Er5Sb3 (Pnma) by r2SCAN+rVV10 -> volume 26.6 Å³ per atom [measured: volume 26.66 Å³/atom (diffraction)]